First-principles data

Sr4Cu3Si (Pmm2) by r²SCAN+rVV10 → enthalpy of formation -0.15 eV/atom
Eu2AsI (R-3m) by DFT (r2SCAN) → bulk modulus B 30 GPa
Mg2Sn3O8 (P6_3mc) by hybrid DFT (HSE06) → calculated bandgap 4.03 eV
BiSb3Te6 (Pm) by r²SCAN+rVV10 → modulus of elasticity in shear 19 GPa, tensile modulus 47 GPa; vs experiment: BiSb3Te6 (alloy, R-3m): shear modulus 20 GPa (ultrasonic pulse-echo); Bi0.5Sb1.5Te3 (alloy, R-3m): Young's modulus 42 GPa (polycrystal, hot pressed, PEM)
thortveitite-type In2Si2O7 by r²SCAN with independent particles and HSE06's gap, at long wavelengths → static birefringence Δn (IPA) 0.064, index of refraction n(λ → ∞) at the independent-particle level 1.74
Sm3AlS6 (Cmc21) by DFT (r2SCAN) → enthalpy of formation -2.14 eV/atom
HfTiO4 (P2_12_12) by DFT (r2SCAN) → electronic contribution to the dielectric constant from r2SCAN 5.52
Ca4Ni3C5 (C2/m) by r²SCAN, for the best-conducting or the mean polarisation (remark: above a zero of ε1 at 0.47 eV that is too damped to count) → lowest plasmon resonance energy (max-conductivity or avg. polarization) 11.17 eV